formula; symmetry; system; expt.; method; remark; result
Sn₅Si₁₀C; P3m1, #156; -; -; PBEsol; -; near-Fermi-level density of states (DOS, window half-width ≈ 0.4 eV) 0.186 states/eV per atom
Sc₂Fe₇; C2/m, #12; -; -; r2SCAN; -; "near-Fermi-level density of states (DOS, window half-width ≈ 0.2 eV) 0.604 states/eV per atom; spin polarization near the Fermi level -42.38 %; highest spin moment of any atom 2.579 μB"
Bi2FeScO6; P4/mmm; -; -; AM05; -; spin polarization near the Fermi level -82.64 %
YSn₂; Cmcm, #63; -1.2% biaxial strain parallel to (001); -; r2SCAN; -; mean atomic volume 26.0 Å³/atom
AgSn₂InTe₄; P2/m, #10; +3% biaxial strain parallel to (100); -; PBEsol; -; "near-Fermi-level density of states (DOS, window half-width ≈ 0.2 eV) 0.365 states/eV per atom; strain energy 8.962 meV atom⁻¹; avg. in-plane stress (+ = tension) 1.735 GPa"
NaMnO₂; P1̄, #2; cell parameters taken from AgMnO₂; -; PBEsol; -; total magnetic moment per atom 0.00 μB/atom
COTe; R3m, #160; -; -; optB88-vdW; -; calculated energy gap 2.55 eV
Na₂MgGeS₄; I4̄2m, #121; -; -; TASK; -; m_e* 0.71 mₑ
FrCrF6; R-3m; no spin; -; r2SCAN; doubtful: the average over energy may be far from the value at the Fermi level itself, and can even change the other way; near-Fermi-level density of states (DOS, window half-width ≈ 0.4 eV) 1.032 states/eV per atom
Hf₈W; I4/mmm, #139; -; -; PET-OMAD-S (machine-learned potential); -; softest optical mode frequency at q = 0 (negative if unstable) -53.20 cm⁻¹
Sc₉Al₃N₂; P3̄m1, #164; under 16 GPa pressure; -; TM; doubtful: the average over energy may be far from the value at the Fermi level itself, and can even change the other way; near-Fermi-level density of states (DOS, window half-width ≈ 0.4 eV) 0.688 states/eV per atom
FeOI; P2/c, #13; -; -; r²SCAN+rVV10; -; mean atomic volume 20.4 Å³/atom
Ni₃AgSn₂Sb; Cm, #8; -; -; HISS; -; mean atomic volume 17.0 Å³/atom
Ti₄Mn₃Fe; I4/mmm, #139; I4/mmm ordered phase, 50% dissimilar pairs; -; PBEsol; -; mean atomic volume 12.6 Å³/atom
C₅H₁₄ClN₃; P2₁/c, #14; under 8 GPa pressure; -; DSH; -; calculated direct band gap 7.617 eV
LiAg₂TaSe₄; I4̄, #82; -; -; PET-OMat-S+D3(BJ) (machine-learned potential); -; mean atomic volume 25.2 Å³/atom
IrAuF₆; R3̄, #148; -; -; LDA; -; total magnetic moment per atom 0.00 μB/atom
MgSr; Pm3̄m, #221; -; -; TPSS; -; formation enthalpy -0.05 eV atom⁻¹
C₆H₄Br₂O₂Se; Pc, #7; under 1 GPa pressure; C6H4Br2O2Se (Pc) at ambient pressure: volume 13.96 Å³/atom (120 K, diffraction); r²SCAN+D3(BJ); -; mean atomic volume 12.9 Å³/atom
BaSrZr₂O₆; Pmm2, #25; -; -; SevenNet-l3i5+D3(BJ) (machine-learned potential); -; formation enthalpy -3.30 eV atom⁻¹
Mg₆Pd₈SbAs; P2/m, #10; +0.5% biaxial strain parallel to (001); -; r2SCAN; -; "near-Fermi-level density of states (DOS, window half-width ≈ 0.4 eV) 0.318 states/eV per atom; strain energy 0.530 meV atom⁻¹; avg. in-plane stress (+ = tension) 1.064 GPa"
PbScAuSe₃; P2₁/m, #11; -; -; r2SCAN; -; "D_calc 7.853 g cm⁻³; average nearest-neighbor distance ⟨d_NN⟩ 2.720 Å; cell parameter a 7.840 Å; cell length b 3.995 Å; cell parameter along the c axis 9.705 Å; conventional unit-cell parameter β 107.4 deg"
CoAg₂CuSn₄; P3m1, #156; -; -; PBEsol+DMFT; -; "maximum dynamically screened moment of a d shell in the paramagnetic state 0.204 μB; maximum instantaneous local moment of a d shell 1.389 μB; quasiparticle mass renormalization 1.202"
ZrRuIr₂; P4/mmm, #123; -; -; vdW-DF3-opt2; -; formation enthalpy -0.58 eV atom⁻¹